Computed values

| Crystal | Symmetry | System | Functional | Remark | Result | lab value |
|---|---|---|---|---|---|---|
| PtNi3Ge4 | Pm, No. 6 | +2.25% biaxial strain in the (100) plane, other dimensions held | PBEsol | doubtful | E_strained − E_unstrained 12.56 meV/atom | - |
| CaLu2CrO6 | R-3, No. 148 | - | PBEsol | - | cell volume per atom 12.4 Å3/atom | - |
| InPbTe | R-3m, No. 166 | - | LDA | without LO-TO splitting | top zone-centre optical mode 175 cm⁻¹ | - |
| orthorhombic YCoO3 | - | - | PBE | - | cell volume per atom 10.5 Å3/atom | - |
| B20 RuSi | - | - | PBE | - | theoretical bandgap energy 0.23 eV | band gap = 0.31 eV (activated resistivity) |
| rock-salt SnTe | Fm-3m, No. 225 | - | r²SCAN | - | cell volume per atom 32.2 Å3/atom | volume = 31.55 Å³/atom (diffraction) |
| VReSTe3 | P3m1, No. 156 | - | PBE+D3(BJ) | - | cell volume per atom 21.0 Å3/atom | - |
| Cu2WS4 | P-42m, No. 111 | -3% biaxial strain in the (001) plane | PBE+D3(BJ) | - | E_strained − E_unstrained 16.35 meV/atom; mean in-plane normal stress in the tension-positive convention -4.386 GPa | - |